tetragonal N1 O5 V1 in No. 85 / PBE+U / atomic volume: 13.2 Å³/atom
cubic Mn1 Te1 in No. 225 / DFT (PBEsol) (remark: not the ground state) / atomic volume: 22.0 Å³/atom [experimental value: Mn1 Te1 (P63/mmc): volume 26.62 Å³/atom (diffraction)]
tetragonal As2 La1 Rh2 in No. 129 / r2SCAN meta-GGA / atomic volume: 18.6 Å³/atom
cubic O2 Ti1 in No. 227, -1.6% [001] uniaxial strain / Buckingham (force field) / atomic volume: 25.5 Å³/atom [experimental value: unstrained O2 Ti1 (P42/mnm): volume 10.40 Å³/atom (diffraction)]